ordered ScIn0.5Al0.5O3 in R3, No. 146, +2% biaxial strain in the (0001) plane by DFT-r2SCAN -> calculated band gap 4.21 eV
ordered Mg0.25Cd0.5Zn0.25S in P3m1, No. 156, -1% uniaxial strain along [1-100] by HSE06@PBE -> calculated band gap 2.44 eV
Cd4CBr4 in I4/mmm, No. 139, on the lattice of Cd4CCl4 by DFT-r2SCAN -> calculated band gap 0.65 eV
aluminum nitride (AlN), -1.5% biaxial strain in the (11-20) plane by PBE+D3(BJ) -> calculated band gap 4.40 eV [experiment: unstrained AlN (P63mc): band gap = 6.02 eV]
GaAlSb2 in Cm, +1.5% uniaxial strain along [010] by DFT-r2SCAN -> calculated band gap 0.80 eV
rock-salt SrTe in Fm-3m by GW (G₀W₀@PBE) -> calculated band gap 2.69 eV [experiment: smallest direct gap = 3.6 eV (optical spectroscopy)]
ordered Ga0.5Al0.5P0.5Sb0.5 in I-4m2, No. 119 by DFT-r2SCAN -> calculated band gap 0.71 eV
HgSe2 in Pa-3 by DFT-HSE06 (remark: doubtful: the step to a band edge, which was taken from another method's bands, may not hold here) -> calculated band gap 0.00 eV
GeZrO3 in Amm2, No. 38 by HSE06@PBE -> calculated band gap 3.49 eV
AlB3N4 in Pmm2, at 2 GPa by DFT-HSE06 -> calculated band gap 3.81 eV
BeCdSSe in P3m1, No. 156 by HSE06@PBE -> calculated band gap 2.00 eV
Hf2TiC3 in P-3m1 by LAK -> calculated band gap 0.00 eV
SnSi5C6 in C2, No. 5, at 20 GPa by HSE06@PBE -> calculated band gap 2.28 eV
GeSb2S4, two-dimensional crystal by HSE06@PBE -> calculated band gap 0.51 eV
lanthanum yttrium oxide (LaYO3) in P3m1, No. 156 by GW (G₀W₀@PBE) -> calculated band gap 5.71 eV
In3Co in P42/mnm, No. 136 by AM05 -> calculated band gap 0.00 eV
BaScInSi2 in Cmmm by DFT (LDA) -> calculated band gap 0.00 eV
TaSi5C5Sn in P3, No. 143, +3% uniaxial strain along [11-20], other dimensions held by DFT-PBEsol -> calculated band gap 0.00 eV
zinc germanium nitride (ZnGeN2) in P3m1, No. 156, +2.25% biaxial strain in the (0001) plane by DFT (LDA) -> calculated band gap 0.00 eV [experiment: unstrained ZnGeN2 (beta-NaFeO2-type orthorhombic, Pna21): band gap = 3.4 eV (powder, UV-vis diffuse reflectance)]
Ta2ScLaO8 in P2, No. 3, on the lattice of YScTa2O8 by DFT-r2SCAN -> calculated band gap 4.51 eV
AlBiScLaO6 in R3, No. 146 by DFT-PBE -> calculated band gap 2.46 eV
TaNbO5 in Pmn21, +3% biaxial strain in the (001) plane, other dimensions held by optB88-vdW -> calculated band gap 2.30 eV
ordered Mg0.25Zn0.75Cl2 in Immm, No. 71 by HSE06@PBE -> calculated band gap 4.40 eV
Ga2Al5As7 in C2, +3% biaxial strain in the (100) plane by DFT-r2SCAN -> calculated band gap 1.49 eV